Calculated properties

CdTe, doped with 10^16.75 cm⁻³ As, grown at 1000 °C with anion share 0.2 was studied in HSE (33% exact exchange) with PBEsol spin-orbit shift, where its acceptor level equals 0.0821 eV. Ni2PdSb3Te (P3m1) was studied in r²SCAN, where its energy of formation equals -0.26 eV/atom. Within r²SCAN, AlLaSi (P-6m2) is found to have a net moment of 0.00 μB/atom. the −1% strained, functionalized Si surface made up of H-Si-Si-OCH3 dimers was studied in PBE, where its strain and crowding energy equals 0.11 eV per dimer and its ionisation energy equals 3.90 eV. the BiAuCa(100) surface (F-43m) (alternate slab termination) was studied in r²SCAN+rVV10, where its surface energy equals 0.97 J/m2. Within r²SCAN, TaO(AsO4) (P4/n) is found to have a density of 6.43 g/cm³, an energy above competing phases of 6 meV/atom and a cohesive energy of 5.79 eV/atom. Bi2Si3O9 (P63/m) was studied in r²SCAN (on a learned potential's structures, which DFT didn't relax again where its forces were small, with any size correction from that potential's own relaxations), where its migration barrier for interstitial Cu equals 0.65 eV. Within DD-r²SCANH with spin-orbit coupling, Ruddlesden-Popper rubidium tetrachlorocadmate is found to have a theoretical band gap of 6.68 eV. AlTmO3 (P63/mmc) was studied in PBEsol, where its volume equals 11.3 Å³/atom. Within HSE (25% exact exchange in Si, 33% in Ge) defect energies with mass action, gallium-doped Ge–1% Si alloy grown at 750 °C with a dopant concentration of 10^20.48 cm⁻³ is found to have a log10 of the holes per cm³ of 20.48. Within DD-r²SCANH with spin-orbit coupling, RbGeBr3 (rubidium germanium bromide) (Pna21) is found to have an excess of the least direct gap over the band gap by DD-r2SCANH of 0.00 eV. Within r²SCAN, the Ni2SrRaSi2(100) surface (C2221) (non-spin-polarized) is found to have a work function of 1.31 eV. Within HSE06, with the vacuum from r²SCAN+rVV10, the TiSrTeO6(0001) surface (P312) (against: Si) is found to have an ionisation energy by HSE06 of 5.83 eV and an electron affinity by HSE06 of 1.51 eV. PtReSc2 (Fm-3m) was studied in r²SCAN+rVV10, where its density equals 11.59 g/cm³, its energy above competing phases equals 245 meV/atom, its cohesive energy equals 6.23 eV/atom and its states at Fermi level equals 0.59 per eV per atom. Within r²SCAN, ZnNi4Tm (F-43m) (remark: 4f moments left out) is found to have a net moment of 0.00 μB/atom. ordered LiBr0.25Cl0.75 (P-43m) was studied in r²SCAN, where its hole self-trapping energy equals 1.00 eV and its depth of the self-trapped hole's level equals 3.00 eV. CsBaBr3 (R3c) was studied in r²SCAN+rVV10, where its energy of formation equals -2.28 eV/atom. Within HSE06+D3, tetragonal bismuth chloride oxide is found to have a volume of 18.0 Å³/atom. In experiments on it, the volume is 18.49 Å³/atom (293 K, diffraction). Within learned potential, on a structure that it relaxed and DFT didn't, the (110) face of linzhiite (iron disilicide) is found to have an adsorption energy of H by a learned potential, on a structure that it relaxed and DFT didn't of -0.50 eV, an adsorption energy of CH3 by a learned potential, on a structure that it relaxed and DFT didn't of 0.29 eV and an adsorption energy of H less that of CH3 by a learned potential, on a structure that it relaxed and DFT didn't of -0.79 eV. SnCd2F6 (P-31m) was studied in r²SCAN+rVV10, where its net moment equals 0.00 μB/atom. Ir2SrGe2 (I4/mmm) was studied in r²SCAN+rVV10, where its volume equals 18.8 Å³/atom. Within r²SCAN, LiGaSi2N4 (Pm) is found to have a shear modulus of 120 GPa and a Young's modulus of 296 GPa. Within r²SCAN, the (201) surface of CuZnS2 (P-4m2) is found to have a surface energy of 0.58 J/m2. LaIr3B2 (C2/m) was studied in r²SCAN, where its volume equals 14.9 Å³/atom. In the lab, LaIr3B2 (P6/mmm) shows a volume of 13.82 Å³/atom (diffraction).